Simulation summary

r²SCAN+U run on triclinic In₂CrO₃ in P1̄ finished: largest atomic moment = 2.43 μB, magnetisation = 0.00 T, size of the spin polarisation at Fermi level = 0.00 %, lead of parallel spins over the best other order = -35 meV per magnetic atom
r²SCAN+U+rVV10 run on MnRhO2(SeO3) in P1 (remark: the magnetic order is undecided) finished: largest atomic moment = 4.25 μB, magnetisation = 0.09 T, size of the spin polarisation at Fermi level = 25 %, lead of parallel spins over the best other order = -11 meV per magnetic atom
r2SCAN meta-GGA run on Fe2AlB2 in Pbam finished: largest atomic moment = 1.58 μB, magnetisation = 0.78 T, size of the spin polarisation at Fermi level = 71 %, lead of parallel spins over the best other order = 15 meV per magnetic atom; vs expt.: Fe2AlB2 (Cmmm): ordered moment = 1.22 μB (for Fe, 5 K, SQUID saturation magnetization per Fe atom); FeAl0.5B (alloy, Cmmm): saturation moment per atom = 0.488 μB (5 K, SQUID saturation magnetization)
r²SCAN+U run on orthorhombic CoTa₂O₆ in Pbcn (remark: the magnetic order is undecided) finished: largest atomic moment = 2.62 μB, magnetisation = 0.34 T, lead of parallel spins over the best other order = 0.0 meV per magnetic atom
r²SCAN+rVV10 run on monoclinic NbRuWTe₆ in Cm finished: largest atomic moment = 0.41 μB, magnetisation = 0.00 T, lead of parallel spins over the best other order = -33 meV per magnetic atom
r2SCAN meta-GGA run on monoclinic EuNb₂V₂ in P2₁/c finished: largest atomic moment = 7.28 μB, magnetisation = 0.00 T, size of the spin polarisation at Fermi level = 0.00 %, lead of parallel spins over the best other order = -34 meV per magnetic atom
r2SCAN meta-GGA run on orthorhombic La₄Mn₃ZnSi₄B₁₂ in C222 finished: largest atomic moment = 3.60 μB, magnetisation = 0.00 T, size of the spin polarisation at Fermi level = 0.00 %, lead of parallel spins over the best other order = -118.9 meV per magnetic atom
r2SCAN meta-GGA run on orthorhombic FeRh₂H in Immm finished: largest atomic moment = 2.97 μB, magnetisation = 1.12 T, size of the spin polarisation at Fermi level = 2 %, lead of parallel spins over the best other order = 45 meV per magnetic atom
r²SCAN+U run on tetragonal CrGeMoO₆ in P4̄2₁m finished: largest atomic moment = 2.38 μB, magnetisation = 0.00 T, lead of parallel spins over the best other order = -1 meV per magnetic atom
r²SCAN+rVV10 run on Fe4VSe5 in P4/n finished: largest atomic moment = 3.06 μB, magnetisation = 0.00 T
r²SCAN+U run on TmCuO3 in Pnma (remark: 4f moments left out) finished: largest atomic moment = 0.86 μB, magnetisation = 0.00 T
r²SCAN+U run on orthorhombic ZrTiVO₆ in Pca2₁ (remark: the magnetic order is undecided) finished: largest atomic moment = 0.80 μB, magnetisation = 0.12 T, lead of parallel spins over the best other order = 0.0 meV per magnetic atom
r2SCAN meta-GGA run on GeIrO3 in Pmn21 finished: largest atomic moment = 0.35 μB, magnetisation = 0.00 T, size of the spin polarisation at Fermi level = 0.00 %, lead of parallel spins over the best other order = -16 meV per magnetic atom
r²SCAN+U run on monoclinic V₃(PO₄)₂ in C2/m finished: largest atomic moment = 2.21 μB, magnetisation = 0.00 T, lead of parallel spins over the best other order = -231.8 meV per magnetic atom
r²SCAN+U run on orthorhombic MnInF₅ in Pbam finished: largest atomic moment = 4.20 μB, magnetisation = 0.00 T, lead of parallel spins over the best other order = -11 meV per magnetic atom
r2SCAN meta-GGA run on Fe4Rh3Pd in P4/mmm finished: largest atomic moment = 3.41 μB, size of the spin polarisation at Fermi level = 83 %, lead of parallel spins over the best other order = 21 meV per magnetic atom